Simulation summary

Task: estimate the HSE result for BaCdO2 (Pnma).
Answer: computed bandgap 2.26 eV

Task: estimate the HSE06+D3 result for K2SeS4 (P-4, #81).
Answer: computed bandgap 2.99 eV

Q: What does r2SCANh give for InKO2 (R-3m, #166)?
A: The computed bandgap is 3.67 eV.

Q: What does HSE give for Ti2Zn3O7 (Cmc21, #36)?
A: The computed bandgap is 4.26 eV.

Task: estimate the HSE result for PtCd7Hg8O16 (P21/c, #14).
Answer: computed bandgap 1.29 eV

Task: estimate the r2SCAN+rVV10 result for Zn5Ni4MgGe2 (Imma, #74).
Answer: computed bandgap 0.00 eV

Q: What does HSE06 with spin-orbit coupling give for Sn3Pb7Au3Pt7Sc3Th7 (R3m, #160)?
A: The computed bandgap is 0.44 eV.

Task: estimate the r²SCAN result for aluminum(II) oxide (P63/mmc, #194).
Answer: computed bandgap 1.29 eV

In the lab, MgTa2O6 (P42/mnm) shows an optical gap of 4.28 eV (at an unstated temperature, from the absorption edge in transmission, on a single crystal).
Task: estimate the HSE result for magnesium ditantalate (C2/m, #12).
Answer: computed bandgap 6.17 eV

Q: What does HSE give for kesterite copper zinc tin sulphide?
A: The computed bandgap is 1.43 eV.

Task: estimate the HSE result for HfMgAc2Te6 (P21/c, #14).
Answer: computed bandgap 0.47 eV

Q: What does HSE give for La2Te2O7 (Fd-3m)?
A: The computed bandgap is 2.40 eV.

Q: What does HSE give for V19S36 (P1, #1)?
A: The computed bandgap is 0.50 eV.

Q: What does r²SCAN give for PaGe2 (Cmcm, #63)?
A: The computed bandgap is 0.00 eV.

Task: estimate the HSE result for Bi4Cu3La3 (I-43d, #220).
Answer: computed bandgap 0.53 eV

Q: What does HSE06+D3 give for Ga8Mg7PbSe12S8 (P3m1, #156)?
A: The computed bandgap is 0.82 eV.

Task: estimate the r2SCAN+rVV10 result for copper tantalum telluride (Fmm2, #42).
Answer: computed bandgap 1.15 eV

Q: What does HSE give for GeSiO4 (I-4, #82)?
A: The computed bandgap is 6.80 eV.

Task: estimate the evGW0 result for OsInGa2 (Pmn21).
Answer: computed bandgap 0.98 eV

Task: estimate the r2SCAN+rVV10 result for GaKOS (Cmcm, #63).
Answer: computed bandgap 3.09 eV

Task: estimate the HSE result for SrH2Te2O8 (C2/c, #15).
Answer: computed bandgap 4.20 eV

Task: estimate the r²SCAN result for RuGa8Ag7Te4S12 (P1, #1).
Answer: computed bandgap 0.71 eV

Task: estimate the HSE result for Zr11Ge5O32 (P-4).
Answer: computed bandgap 5.58 eV

Task: estimate the HSE result for SnMg2SiP4 (P1, #1).
Answer: computed bandgap 2.33 eV